Calculated properties

r2SCAN+D4 predicts that 1T-TiTe2 in P-3m1 has an average volume per atom of 27.7 A^3/atom. Experimentally, it has a volume of 26.76 Å³/atom (diffraction).

r2SCAN+rVV10 gives Ta7W in Im-3m an E_f of -0.01 eV/atom.

r2SCAN+rVV10 gives HgZn2GaAsSe3 in Pmm2, #25 a calculated band gap of 0.76 eV.

r2SCAN meta-GGA gives AgMgPS4 in Pna21, #33 an average volume per atom of 22.0 A^3/atom.

HSE06, as a correction to r2SCAN predicts that the (010) surface of orthorhombic BeSiN2 has a HSE06 ionization potential of 7.58 eV and a HSE06 electron affinity of 1.08 eV.

HSE06+D3 gives Sr19Ga2Sn19O40 in C2 a magnetization M of 0.00 μB/atom.

r2SCAN+U gives La2CoFeO6 in R-3 a K0 of 179 GPa.

r2SCAN+rVV10 gives C4H in P-3m1, #164 a magnetization M of 0.00 μB/atom.

r2SCAN meta-GGA gives NaY11Zr3TcO24 in P1, #1 a modulus of elasticity in shear of 54 GPa and an E-modulus of 145 GPa.

r2SCAN meta-GGA predicts that interstitial silver (Ag_i) in Cd30SnSe21S11 in Cm, #8 has a volume change on inserting one Ag atom of 28.6 Å3 and a ΔM_tot of the cell on adding one Ag atom of 0.87 μB.

r2SCAN meta-GGA gives intermetallic Ca3Pd15Bi2 in P63/mmc, #194 an average volume per atom of 17.2 A^3/atom.

r2SCAN+rVV10 predicts that SrCa3Se2S2 in I4/mmm, #139 has a modulus of elasticity in shear of 38 GPa and an E-modulus of 93 GPa.

r2SCAN meta-GGA gives Zr3TiSn4O12 (zirconium titanium tin oxide) in P1, #1 a calculated band gap of 2.38 eV.

r2SCAN+rVV10 gives Ba2MnO3I in P4/nmm a ρ_calc of 5.92 g/cc, a formation energy ΔEcp relative to the most competing phases of 86 meV atom⁻¹, an E_coh per atom of 5.08 eV/atom and an electronic density of states at the Fermi level N(EF) of 0.20 per eV per atom.

r2SCAN+rVV10 gives CsMgP (cesium magnesium phosphide) in P4/nmm, #129 an average surface energy of the equilibrium crystal shape of 0.35 J m⁻², a fractional area of the dominant set of symmetry-equivalent faces on the Wulff polyhedron of 60 %, an equilibrium morphology flatness of 3.5, an elongation of the equilibrium crystal shape of 1, a degree of sphericity of the equilibrium crystal habit of 0.73 and a formation energy of a 5 nm nanoparticle of -0.712 eV/atom.

r2SCAN meta-GGA predicts that intermetallic Nd6Mg23 in Fm-3m, #225 has an average volume per atom of 25.8 A^3/atom.